Simulation summary

Calculations on CaLiScIn [F$\bar{4}$3m] with optB88-vdW (remark: without LO-TO splitting) yield a highest Γ-point phonon frequency of 271 cm-1.

With r2SCAN, we obtain for AuAg4 [I4/m] (at 5 GPa) (remark: without LO-TO splitting) a highest Γ-point phonon frequency of 164 cm-1.

Calculations on CaCo$_{2}$Ge$_{2}$ [I4/mmm] with r2SCAN (remark: without LO-TO splitting) yield a highest Γ-point phonon frequency of 305 cm-1.

Calculations on Li$_{5}$HBr$_{3}$F [Cm] with PBEsol (remark: without LO-TO splitting) yield a highest Γ-point phonon frequency of 982 cm-1.

Calculations on PbCd$_{3}$Se$_{3}$Te [Pmm2] (under biaxial strain of +1.5% in the (010) plane) with r2SCAN (remark: without LO-TO splitting) yield a highest Γ-point phonon frequency of 173 cm-1.

With PET-OMat-S (machine-learned potential), we obtain for L12 Fe$_{3}$Ga (remark: without LO-TO splitting) a highest Γ-point phonon frequency of 276 cm-1.

Calculations on TiPtAg [I4mm] with HISS (remark: without LO-TO splitting) yield a highest Γ-point phonon frequency of 251 cm-1.

Calculations on MoRuHg [I4mm] (fixed MoRuAu cell) with PBEsol (remark: without LO-TO splitting) yield a highest Γ-point phonon frequency of 242 cm-1.

Calculations on InSbSSe$_{2}$ [P3m1] (applied [11$\bar{2}$0]–[1$\bar{1}$00] shear of +4.5%) with HSE06+D3(BJ) (remark: without LO-TO splitting) yield a highest Γ-point phonon frequency of 251 cm-1.

Calculations on europium dicarbide (EuC$_{2}$) [I4/mmm] with PBEsol (remark: without LO-TO splitting) yield a highest Γ-point phonon frequency of 1730 cm-1. Experiment gives EuC2 (C2/c) a highest zone-centre phonon of 1837 cm⁻¹ (powder, Raman).

Calculations on alpha-PbO2 [Pbcn] with GAM (remark: without LO-TO splitting) yield a highest Γ-point phonon frequency of 547 cm-1. In the lab, PbO2 (P42/mnm) shows a highest zone-centre phonon of 653 cm⁻¹ (Raman).

Calculations on cubic strontium dichloride (-2.4% axial strain along [110] at fixed cross-section) with HSE06+D3 (remark: without LO-TO splitting) yield a highest Γ-point phonon frequency of 192 cm-1.

Calculations on BeAu$_{2}$SiTe$_{4}$ [I$\bar{4}$] with r2SCAN (remark: without LO-TO splitting) yield a highest Γ-point phonon frequency of 423 cm-1.

Calculations on Bi2SbS [R-3m] with HSE06 (remark: without LO-TO splitting) yield a highest Γ-point phonon frequency of 168 cm-1.

With r²SCAN+D4, we obtain for Ba$_{2}$ZnH$_{6}$ [P$\bar{3}$m1] (under biaxial strain of -1.2% in the (0001) plane) (remark: without LO-TO splitting) a highest Γ-point phonon frequency of 1261 cm-1.

With PBEsol, we obtain for Y3Rh2Ag [P4/mmm] (remark: without LO-TO splitting) a highest Γ-point phonon frequency of 189 cm-1.